| crystal | symmetry | functional | mean atomic volume [Å³ per atom] | measured |
|---|---|---|---|---|
| LiF | - | rSCAN | 8 | volume 8.17 Å³/atom (diffraction) |
| Ti4CN3 | Pm-3m, No. 221 | revPBE | 10 | - |